Computed values

compound  symmetry  case  experiment  method  result
monoclinic AgV2TiF11  C2/m  -  -  PBE+U  largest spin moment on one atom 1.880 μB
CdSnO3  C2/m  -1.6% biaxial strain in the (100) plane  unstrained CdSnO3 (perovskite type, Pnma): density 7.615 g/cm³ (X-ray cell volume)  PBEsol  lattice constant a 12.15 Å; lattice constant b 3.205 Å; lattice constant c 7.221 Å; density 6.888 g/cm³; mean distance to the nearest neighbour 2.055 Å; shortest distance from O to its first shell of neighbours 1.986 Å
LuGa3  Pm-3m  -  volume 18.11 Å³/atom (diffraction)  PBE  volume 18.8 Å³/atom
CdSnSeTe  R3m  -  -  PBEsol  volume 26.6 Å³/atom